| Crystal | Symmetry | Case | measured | Method | Remark | Highest zone-center phonon [cm-1] |
|---|---|---|---|---|---|---|
| PbMgZn2Se2Te2 | Cm | - | - | DFT-PBEsol | without LO-TO splitting | 247 |
| InAl3P4 | P3m1 | - | - | DFT-PBEsol | without LO-TO splitting | 451 |
| orthorhombic FeIn₂RuSc₂ | Amm2 | +3.6% strain applied along the [100] axis | - | DFT-r2SCAN | without LO-TO splitting | 281 |
| LaZnGa3 | I4mm | - | - | DFT-PBEsol | without LO-TO splitting | 234 |
| tetragonal AgCl₄Li₃ | I4̄2m | - | - | PBEsol+D3 | without LO-TO splitting | 411 |
| hexagonal Ge₅Pb | P6₃mc | - | - | DFT-PBEsol | without LO-TO splitting | 259 |
| hexagonal ordered GaSe₀.₇₅S₀.₂₅ | P6₃mc | under biaxial strain of -2.4% in the (0001) plane | unstrained GaSe0.75S0.25 (alloy, P-6m2): highest zone-centre phonon = 324.9 cm⁻¹ (300 K, Raman scattering) | SevenNet-0+D3(BJ) (machine-learned potential) | without LO-TO splitting | 313 |
| orthorhombic K₂PtSe₂ | Immm | strained +0.75% in shear between [100] and [010] | - | DFT-r2SCAN | without LO-TO splitting | 215 |
| tetragonal Cu₆TaTe₈V | P4̄m2 | - | - | DFT-r2SCAN | without LO-TO splitting | 299 |
| rhombohedral HgSSe₄Zn₄ | R3m | under biaxial strain of +0.5% in the (101̄0) plane | - | DFT-HSE06 | without LO-TO splitting | 312 |
| cubic Cu₄InMn | F4̄3m | +1% strain applied along the [110] axis | - | PET-OMat-S (machine-learned potential) | without LO-TO splitting | 317 |
| rocksalt InN | Fm3̄m | biaxially strained by -2.4% in the (110) plane, cell otherwise fixed | InN (F-43m): highest zone-centre phonon = 457 cm⁻¹ (film, Raman scattering) | optB88-vdW | without LO-TO splitting | 320 |
| Be2CdHgS4 | I-4 | - | - | DFT-HSE06 | without LO-TO splitting | 534 |
| rhombohedral Cd₂Pb₂S₃Se | R3̄m | strained +3.6% in shear between [11̄00] and [0001] | - | DFT-PBEsol | without LO-TO splitting | 245 |
| rhombohedral CuSr₂Zn | R3m | +3.6% strain applied along the [112̄0] axis | - | DFT-r2SCAN | without LO-TO splitting | 168 |
| orthorhombic MgSb₂Sr₂ | Cmc2₁ | [001] axis strained by -2.4%, remaining dimensions unchanged | - | PET-MAD-S 1.6 (machine-learned potential) | without LO-TO splitting | 258 |